Simulation summary

Calculations on Li3Ga2 (R-3m) with DFT (PBEsol) yield a stiffness matrix element C33 of 94.01 GPa, a stiffness matrix element C44 of 31.39 GPa, a Poisson's ratio (Voigt–Reuss–Hill average) of 0.160, a polycrystalline longitudinal sound velocity of 4.978 km s⁻¹, a transverse sound velocity v_t of the polycrystalline aggregate of 3.167 km s⁻¹ and a Debye temperature from elastic wave velocities of 423.8 K.
With DFT (r2SCAN), we obtain for HfZr2TiN4 (I-4m2) a stiffness matrix element C33 of 571.8 GPa, a stiffness matrix element C44 of 135.8 GPa, a Poisson's ratio (Voigt–Reuss–Hill average) of 0.244, a polycrystalline longitudinal sound velocity of 7.629 km s⁻¹, a transverse sound velocity v_t of the polycrystalline aggregate of 4.439 km s⁻¹ and a Debye temperature from elastic wave velocities of 651.8 K.
With DFT (PBEsol), we obtain for YPd2Si2 (I4/mmm) a stiffness matrix element C33 of 235.7 GPa, a stiffness matrix element C44 of 72.14 GPa, a Poisson's ratio (Voigt–Reuss–Hill average) of 0.322, a polycrystalline longitudinal sound velocity of 5.581 km s⁻¹, a transverse sound velocity v_t of the polycrystalline aggregate of 2.860 km s⁻¹ and a Debye temperature from elastic wave velocities of 373.6 K.
Calculations on NaInO2 (R-3m) with DFT (PBEsol) yield a stiffness matrix element C33 of 146.8 GPa, a stiffness matrix element C44 of 44.13 GPa, a Poisson's ratio (Voigt–Reuss–Hill average) of 0.254, a polycrystalline longitudinal sound velocity of 5.599 km s⁻¹, a transverse sound velocity v_t of the polycrystalline aggregate of 3.216 km s⁻¹ and a Debye temperature from elastic wave velocities of 459.3 K.
With DFT (PBEsol), we obtain for Ti2VCN2 (P3m1) a stiffness matrix element C33 of 542.0 GPa, a stiffness matrix element C44 of 229.2 GPa, an intraband plasma frequency ω_p (isotropic average) of 5.225 eV, a Drude ħω_p (ab-plane component) of 5.246 eV, an intraband plasma frequency ω_p (E ∥ c) of 5.183 eV and a (ρλ)_avg over directions of 9.093 10⁻¹⁶ Ω m².
Calculations on chalcopyrite AlGaN2 with DFT (PBEsol) yield a stiffness matrix element C33 of 280.4 GPa, a stiffness matrix element C44 of 165.5 GPa, a Poisson's ratio (Voigt–Reuss–Hill average) of 0.258, an empirically estimated Vickers hardness of 16.97 GPa, a polycrystalline longitudinal sound velocity of 8.520 km s⁻¹ and a transverse sound velocity v_t of the polycrystalline aggregate of 4.868 km s⁻¹.
Calculations on cristobalite-type BAsO4 (I-4) with DFT (PBEsol) yield a stiffness matrix element C33 of 106.2 GPa, a stiffness matrix element C44 of 49.12 GPa, a Poisson's ratio (Voigt–Reuss–Hill average) of 0.189, a polycrystalline longitudinal sound velocity of 5.470 km s⁻¹, a transverse sound velocity v_t of the polycrystalline aggregate of 3.389 km s⁻¹ and a Debye temperature from elastic wave velocities of 491.3 K.
With DFT (PBEsol), we obtain for TaVWC2 (R3m) a stiffness matrix element C33 of 492.9 GPa, a stiffness matrix element C44 of 163.4 GPa, an intraband plasma frequency ω_p (isotropic average) of 5.594 eV, a Drude ħω_p (ab-plane component) of 5.092 eV, an intraband plasma frequency ω_p (E ∥ c) of 6.483 eV and a (ρλ)_avg over directions of 7.900 10⁻¹⁶ Ω m².
With DFT (PBEsol), we obtain for delafossite CuInO2 (R-3m) a stiffness matrix element C33 of 343.5 GPa, a stiffness matrix element C44 of 17.81 GPa, a Poisson's ratio (Voigt–Reuss–Hill average) of 0.376, a polycrystalline longitudinal sound velocity of 5.381 km s⁻¹, a transverse sound velocity v_t of the polycrystalline aggregate of 2.403 km s⁻¹ and a Debye temperature from elastic wave velocities of 338.5 K.
Calculations on TiAl2Ru3 (P4/mmm) with DFT (PBEsol) yield a stiffness matrix element C33 of 370.8 GPa, a stiffness matrix element C44 of 99.08 GPa, an intraband plasma frequency ω_p (isotropic average) of 6.082 eV, a Drude ħω_p (ab-plane component) of 6.216 eV, an intraband plasma frequency ω_p (E ∥ c) of 5.806 eV and a (ρλ)_avg over directions of 7.598 10⁻¹⁶ Ω m².
With DFT (r2SCAN), we obtain for HfTi2N3 (I4/mmm) a stiffness matrix element C33 of 539.8 GPa, a stiffness matrix element C44 of 149.6 GPa, an intraband plasma frequency ω_p (isotropic average) of 6.708 eV, a Drude ħω_p (ab-plane component) of 7.830 eV, an intraband plasma frequency ω_p (E ∥ c) of 3.516 eV and a (ρλ)_avg over directions of 7.878 10⁻¹⁶ Ω m².
With DFT (PBEsol), we obtain for Ge2Si (I4_1/amd) a stiffness matrix element C33 of 130.3 GPa, a stiffness matrix element C44 of 66.56 GPa, a Poisson's ratio (Voigt–Reuss–Hill average) of 0.212, an empirically estimated Vickers hardness of 8.285 GPa, a polycrystalline longitudinal sound velocity of 5.833 km s⁻¹ and a transverse sound velocity v_t of the polycrystalline aggregate of 3.526 km s⁻¹.
Calculations on MgGeN2 (R-3m) (+1.5% (0001) biaxial strain) with DFT (PBEsol) yield a stiffness matrix element C33 of 400.0 GPa, a stiffness matrix element C44 of 124.9 GPa, a ΔE vs. the undeformed cell of 7.014 meV/atom, an avg. in-plane stress (+ = tension) of 7.740 GPa, a Poisson's ratio (Voigt–Reuss–Hill average) of 0.191 and a polycrystalline longitudinal sound velocity of 8.191 km s⁻¹.
Calculations on α-NaFeO2-type KBiS2 with DFT (PBEsol) yield a stiffness matrix element C33 of 64.50 GPa, a stiffness matrix element C44 of 26.67 GPa, a Poisson's ratio (Voigt–Reuss–Hill average) of 0.254, a polycrystalline longitudinal sound velocity of 3.910 km s⁻¹, a transverse sound velocity v_t of the polycrystalline aggregate of 2.244 km s⁻¹ and a Debye temperature from elastic wave velocities of 248.7 K.
With DFT (r2SCAN), we obtain for hexagonal close-packed Lu a stiffness matrix element C33 of 90.40 GPa, a stiffness matrix element C44 of 26.99 GPa, an intraband plasma frequency ω_p (isotropic average) of 4.095 eV, a Drude ħω_p (ab-plane component) of 3.426 eV, an intraband plasma frequency ω_p (E ∥ c) of 5.181 eV and a (ρλ)_avg over directions of 10.18 10⁻¹⁶ Ω m². In the lab, it shows a C33 of 80.86 GPa (single crystal, ultrasonic) and a C44 of 26.8 GPa (single crystal).
Calculations on Ga2PN (P3m1) with DFT (PBEsol) yield a stiffness matrix element C33 of 254.2 GPa, a stiffness matrix element C44 of 51.79 GPa, a Poisson's ratio (Voigt–Reuss–Hill average) of 0.282, an empirically estimated Vickers hardness of 8.582 GPa, a polycrystalline longitudinal sound velocity of 6.159 km s⁻¹ and a transverse sound velocity v_t of the polycrystalline aggregate of 3.394 km s⁻¹.
Calculations on OsO2 (P4_2/mnm) with DFT (PBEsol) yield a stiffness matrix element C33 of 691.2 GPa, a stiffness matrix element C44 of 103.3 GPa and a Poisson's ratio (Voigt–Reuss–Hill average) of 0.363.
With DFT (PBEsol), we obtain for α-GeTe (at p = 2 GPa) a stiffness matrix element C33 of 74.66 GPa, a stiffness matrix element C44 of 56.00 GPa, a Poisson's ratio (Voigt–Reuss–Hill average) of 0.207, a polycrystalline longitudinal sound velocity of 4.069 km s⁻¹, a transverse sound velocity v_t of the polycrystalline aggregate of 2.474 km s⁻¹ and a Debye temperature from elastic wave velocities of 277.8 K. In experiments on GeTe (R3m) at ambient pressure, the Poisson's ratio is 0.27 (resonant ultrasound spectroscopy at room temperature), the longitudinal speed of sound is 2.98 km/s (polycrystal, 300 K, resonant ultrasound) and the transverse speed of sound is 1.8 km/s (polycrystal, resonant ultrasound spectroscopy). In experiments on GeTe (rhombohedral, R3m) at ambient pressure, the Debye temperature is 215.3 K (ceramic, 300 K, from elastic constants, derived from ultrasonic sound velocities).
With DFT (PBEsol), we obtain for Li2CaSiO4 (I-42m) a stiffness matrix element C33 of 100.1 GPa, a stiffness matrix element C44 of 67.38 GPa, a Poisson's ratio (Voigt–Reuss–Hill average) of 0.261, a polycrystalline longitudinal sound velocity of 7.620 km s⁻¹, a transverse sound velocity v_t of the polycrystalline aggregate of 4.332 km s⁻¹ and a Debye temperature from elastic wave velocities of 661.7 K.
With DFT (PBEsol), we obtain for Ge2SiC (P-4m2) (-1.5% biaxial strain in the (001) plane) a stiffness matrix element C33 of 221.1 GPa, a stiffness matrix element C44 of 95.44 GPa, a ΔE vs. the undeformed cell of 4.967 meV/atom, an avg. in-plane stress (+ = tension) of -3.272 GPa, a Poisson's ratio (Voigt–Reuss–Hill average) of 0.244 and a polycrystalline longitudinal sound velocity of 6.752 km s⁻¹.
Calculations on TaVMoC2 (R3m) with DFT (PBEsol) yield a stiffness matrix element C33 of 464.9 GPa, a stiffness matrix element C44 of 144.2 GPa, an intraband plasma frequency ω_p (isotropic average) of 5.578 eV, a Drude ħω_p (ab-plane component) of 5.274 eV, an intraband plasma frequency ω_p (E ∥ c) of 6.142 eV and a (ρλ)_avg over directions of 7.903 10⁻¹⁶ Ω m².
Calculations on Hf2WCN2 (P3m1) with DFT (r2SCAN) yield a stiffness matrix element C33 of 764.7 GPa, a stiffness matrix element C44 of 130.1 GPa, an intraband plasma frequency ω_p (isotropic average) of 3.830 eV, a Drude ħω_p (ab-plane component) of 4.538 eV, an intraband plasma frequency ω_p (E ∥ c) of 1.682 eV and a (ρλ)_avg over directions of 12.30 10⁻¹⁶ Ω m².
Calculations on wurtzite SiC (at p = 5 GPa) with DFT (PBEsol) yield a stiffness matrix element C33 of 574.5 GPa, a stiffness matrix element C44 of 151.8 GPa, a Poisson's ratio (Voigt–Reuss–Hill average) of 0.192, a polycrystalline longitudinal sound velocity of 12.24 km s⁻¹, a transverse sound velocity v_t of the polycrystalline aggregate of 7.559 km s⁻¹ and a Debye temperature from elastic wave velocities of 1148 K. Experimentally, SiC (3C, F-43m) at ambient pressure has a Debye temperature of 1200 K (quoted as acoustic-phonon Debye temperature, approximate). Experimentally, SiC (phase not stated) at ambient pressure has a longitudinal speed of sound of 12099 m/s, or 12.099 km/s (ceramic) and a transverse speed of sound of 7.74 km/s (ceramic, SiC-B grade, density 3.23 g/cm3). Experimentally, SiC (α, P63mc) at ambient pressure has a Poisson's ratio of 0.16 (ceramic, sintered).
With DFT (r2SCAN), we obtain for TaVMoP3 (P3m1) a stiffness matrix element C33 of 429.4 GPa, a stiffness matrix element C44 of 189.2 GPa, an intraband plasma frequency ω_p (isotropic average) of 3.275 eV, a Drude ħω_p (ab-plane component) of 3.423 eV, an intraband plasma frequency ω_p (E ∥ c) of 2.958 eV and a (ρλ)_avg over directions of 18.37 10⁻¹⁶ Ω m².